Calculated properties

## LuH$_{2}$O$_{2}$Cl (space group Pnma), N replacing O ($\mathrm{N_{O}}$) (site 2 of 2), dopant: N, 6.25%
r2SCAN+D3(BJ) results
net spin magnetic moment per cell: 1 μB

## D022 titanium trialuminide, Zr replacing Al ($\mathrm{Zr_{Al}}$) (site 1 of 2), on 1 of 27 sublattice sites
HISS results
electronic DOS in a window of about ±0.4 eV centered on the Fermi energy: 0.347 states/eV per atom

## Cs$_{2}$LiAgBrCl$_{3}$ (space group Pmm2)
HSE results
average distance between each Cl atom and its closest neighbour: 2.515 Å

## Ta$_{3}$Cu$_{2}$ intermetallic (space group Fmmm)
r²SCAN results
calculated energy band gap: 0.00 eV

## Nb$_{4}$Pt intermetallic (space group C2/m)
r²SCAN results
atomic volume: 17.2 Å3/atom

## YAlCO (space group R$\bar{3}$m), (11$\bar{2}$0) surface, 3.4 Å thick
r2SCAN+D3(BJ)-ATM results
γ$_{surf}$: 1.68 J m⁻²

## cesium rhenium fluoride (CsReF$_{6}$) (space group R$\bar{3}$), (11$\bar{2}$0) surface, 4.0 Å thick
r²SCAN results
magnetic moment: 0.25 Bohr magnetons per atom

## Ga$_{4}$BNP$_{4}$ (space group Cm)
HSE results
calculated largest gap near E$_{F}$: 1.230 eV
calculated energy of the lowest unoccupied state relative to the highest occupied state: 1.230 eV

## TaPtCuZn intermetallic (space group F$\bar{4}$3m), (110) surface, 17.4 Å thick
HSE results
work function φ: 4.62 eV

## scandium zirconium germanide (ScZrGe$_{4}$) (space group Amm2)
PET-MAD-S 1.6 (machine-learned potential) results
Hill-averaged shear modulus G$_{H}$: 66.35 GPa
VRH-averaged elastic modulus E: 160.6 GPa
VRH Poisson's ratio: 0.210
v$_{L}$ (polycrystal): 5.304 km/s
transverse wave speed c$_{T}$ in a polycrystalline solid: 3.212 km/s
Debye temperature derived from elastic moduli: 400.6 K

## scandium copper germanide (ScCuGe) (space group P$\bar{6}$2m), (10$\bar{1}$0) surface, 5.6 Å thick
HISS results
remark: doubtful: it includes the strain energy of another functional's geometry
γ$_{surf}$: 1.86 J m⁻²

## Sc$_{6}$Sb$_{2}$As$_{3}$Te (space group C2/m), neutral Sc monovacancy ($\mathrm{V_{Sc}}$) (next to 3 As and 3 Sb), supercell size: 36 atoms
GGA-PBEsol results
electronic DOS in a window of about ±0.4 eV centered on the Fermi energy: 0.300 states/eV per atom

## Pu$_{2}$O$_{2}$S (plutonium(III) oxysulfide) (space group P$\bar{3}$m1), (11$\bar{2}$0) surface, 7.6 Å thick
r²SCAN results
remark: doubtful: the cell isn't fully relaxed
work function φ: 2.63 eV

## TiCoNiZn (space group F-43m)
WC results
electronic DOS in a window of about ±0.4 eV centered on the Fermi energy: 0.759 states/eV per atom

## Ti5InBi2 (space group I4/mcm), (100) surface, 10.6 Å film
HSE results
electronic DOS in a window of about ±0.2 eV centered on the Fermi energy: 0.601 states/eV per atom

## YF$_{3}$ (yttrium fluoride) (space group Pm$\bar{3}$m)
GGA-PBEsol results
mean electronic dielectric constant ε$_{∞}$: 1.984
long-wavelength index of refraction (isotropic average): 1.409
birefringence Δn (n$_{e}$ − n$_{o}$): 0.000
experiment: YF3 (Pnma): electronic permittivity = 2.397 (along b, 295 K, polarized infrared reflectance), refractive index = 1.46 (at 2500 nm)

## NaBa2O6I (space group Fm-3m), (110) surface, 11.7 Å film
PBEsol+D3 results
ionization potential (IP): 5.27 eV

## Ti3InN (space group C2/m)
r2SCAN-L results
electronic DOS in a window of about ±0.2 eV centered on the Fermi energy: 0.662 states/eV per atom

## SrCuSeF (space group P4/nmm), (100) surface, 8.0 Å thick
HSE results
calculated E$_{g}$ (direct): 2.293 eV
experiment: SrCuSeF (P4/nmm): optical gap = 2.8 eV (at an unstated temperature, by optical transmission, on a film)

## hafnium zirconium titanium arsenide (HfZr$_{3}$Ti$_{4}$As$_{4}$) (space group Amm2)
r²SCAN results
electronic DOS in a window of about ±0.4 eV centered on the Fermi energy: 0.546 states/eV per atom
Hill-averaged shear modulus G$_{H}$: 76.62 GPa
VRH-averaged elastic modulus E: 195.7 GPa
ΔH$_{mix}$ relative to ZrTiAs (I4/mmm) and HfTiAs (I4/mmm): 0.708 meV/atom
VRH Poisson's ratio: 0.277
v$_{L}$ (polycrystal): 5.785 km/s

## ScHfAu$_{4}$ intermetallic (space group C2/m), (010) surface, 5.3 Å thick
HSE12s results
calculated energy band gap: 0.00 eV

## RbLaS2 (space group R-3m), (11-20) surface, 4.3 Å film
HSE results
E$_{vac}$ − E$_{CBM}$: 1.58 eV

## gallium aluminum nitride (Ga$_{2}$AlN$_{3}$) (space group P$\bar{4}$m2), neutral N monovacancy ($\mathrm{V_{N}}$) (site 1 of 3), 48-atom supercell, referenced to the pure elements
PET-OMat-S (machine-learned potential) results
ΔE$_{f}$: 2.63 eV

## HfCuAl2 (space group P4/mmm), neutral Cu vacancy, 32-atom cell, from the pure elements
SevenNet-l3i5 (machine-learned potential) results
ΔE$_{f}$: 1.42 eV

## SiGe (space group Imm2), Sn replacing Ge ($\mathrm{Sn_{Ge}}$) (next to 4 Si), on 1 of 16 sublattice sites
r²SCAN results
lattice parameter along the a axis: 7.894 Å
b-axis length: 7.896 Å
c: 11.13 Å
average nearest-neighbor distance at the 4-coordinate dopant site: 2.537 Å
volume change per atom: 1.633 %

## MgCd2Hg2Se5 (space group I-4m2), (100) surface, 8.6 Å film
rSCAN results
ionization potential (IP): 5.84 eV

## Co$_{2}$Pd$_{3}$Pt$_{5}$Cu$_{6}$ intermetallic (space group P1)
r²SCAN results
atomic volume: 13.4 Å3/atom

## yttrium manganese aluminum silicide (Y$_{3}$MnAl$_{3}$Si$_{2}$) (space group P$\bar{6}$2m), (10$\bar{1}$0) surface, 5.9 Å thick
r²SCAN results
remark: not the ground state; doubtful: it includes the strain energy of another functional's geometry
γ$_{surf}$: 1.41 J m⁻²

## MgCd$_{4}$S$_{2}$Se$_{3}$ (space group Cm), Zn replacing Cd ($\mathrm{Zn_{Cd}}$) (site 2 of 4), on 1 of 12 sublattice sites
HSE results
remark: doubtful: it includes the strain energy of another functional's geometry
substitution energy: -0.12 eV

## Ge2PN3 (space group P21)
GGA-PBEsol results
remark: doubtful: the cell and its end members may not have kept one structure
ΔH$_{mix}$ relative to GeN$_{2}$ (Pa$\bar{3}$) and GeP$_{2}$ (Pa$\bar{3}$): 183.8 meV/atom

## Sn$_{7}$Ge$_{6}$Si$_{3}$ (space group P3m1)
HSE results
electronic DOS in a window of about ±0.4 eV centered on the Fermi energy: 0.098 states/eV per atom

## tin tungsten molybdenum sulfide (SnWMoS$_{6}$) (space group Cm), freestanding sheet, layer count 2
r2SCAN+D3(BJ) results
calculated energy band gap: 0.48 eV